Computed values

| formula | symmetry | system | measured | functional | result |
|---|---|---|---|---|---|
| In2Mg3Ba | P6/mmm, no. 191 | element: Ba | - | PET-MAD, harmonic (on a structure that the potential relaxed and DFT didn't) | MLIP-predicted lowest ω_opt(Γ) (< 0 if imaginary) 68 1/cm; highest Γ-point phonon frequency without LO-TO splitting (machine-learning potential) 281 1/cm; minimum phonon frequency over cell-doubling q-points with a machine-learned interatomic potential (negative values denote imaginary frequencies) 21 1/cm; most negative phonon frequency (MLIP, 0 if no imaginary modes) 0 1/cm; highest phonon frequency from a machine-learned interatomic potential 281 1/cm; average vibrational frequency calculated with a machine-learned force field 126 1/cm |
| ZnSn4O8B2 | P-4, no. 81 | - | - | r²SCAN | calculated electronic band gap 2.37 eV |
| PbI2 | R3m | - | PbI2 (P-3m1): electronic permittivity = 7.2 (single crystal, in the basal plane, 300 K, spectroscopic ellipsometry) | r²SCAN | r2SCAN electronic dielectric constant 5.60 |
| TiNa3RbS4 | R3m, no. 160 | - | - | a fit to the RPA's screening (on r2SCAN's bands) | inverse screening length 1.11 Å⁻¹ |
| molybdenum borocarbide | Cmcm, no. 63 | compare: mixture | - | RPBE against the same mixture | RPBE energy relative to the mixture of competing phases 49 meV atom⁻¹ |
| Sn2MgCaO6 | R3, no. 146 | temperature: 300, carriers: electrons, doping: 19 | - | r²SCAN | longitudinal elastic constant cl (input to AMSET) 237 GPa |
| Zr3IrTe3 | P63/m | - | - | PBEsol, at 300 K with vibrations | finite-temperature volume V at 300 K (DFT-PBEsol, vibrations included) 28.66 Å3/atom |
| SnYP2 | R-3m, no. 166 | - | - | r²SCAN | density ρ 4.97 g/cc; decomposition energy ΔEd (compound minus competing phases) 207 meV atom⁻¹; electronic density of states at the Fermi level N(EF) 0.48 per eV per atom |
| Cd3BeTe4 | P-43m | - | - | r²SCAN | clamped-ion dielectric permittivity ε(∞) 7.44; frequency of the softest optical mode at the Brillouin-zone center 38 1/cm; highest Γ-point phonon frequency including LO–TO splitting 395 1/cm; polar coupling factor 1/ε(∞) − 1/ε(0) 0.0388 |
| In2IBr | Pmmn, no. 59 | - | - | r2SCAN+rVV10 | conduction-band density of states effective mass 0.40 m0; lightest principal electron mass 0.16 m0; heaviest principal electron mass 0.43 m0; CB to CB+1 separation ΔE at the CBM k-point 0.78 eV; hole DOS mass 0.57 m0; mh* along the lightest direction 0.13 m0 |
| AlNi4Li2Si | P4/mmm, no. 123 | - | - | r²SCAN | calculated electronic band gap 0.00 eV |
| Rh2TcW | P4/mmm, no. 123 | - | - | r²SCAN | ΔEf -0.18 eV atom⁻¹ |